First-principles data

crystal	space group	system	theory	mean atomic volume [Å3/atom]	lab value
Mg2CdZnS4	P4mm	at 4.5 GPa	PBEsol	16.9	-
CaGa2PbO6	#148	at p = 3 GPa	r2SCAN	13.3	-
Ba2ZrTiO6	Fm-3m	-	PBE	14.0	-
CoCu	#187	-	r2SCAN	11.3	-
ScCdInO4	#160	under biaxial strain of +2.4% in the (0001) plane	SevenNet-l3i5+D3(BJ) (machine-learned potential)	14.3	-
NbTi2W3N6	#156	at p = 7.5 GPa	MACE-MPA-0 (machine-learned potential)	9.9	-
FeB	#62	under biaxial strain of -1% in the (010) plane	PET-OMat-S (machine-learned potential)	7.9	unstrained FeB (Pnma): volume 8.23 Å³/atom (300 K, diffraction)
TiVSi4	#38	+1.5% axial strain in the [001] direction	PBE	13.9	-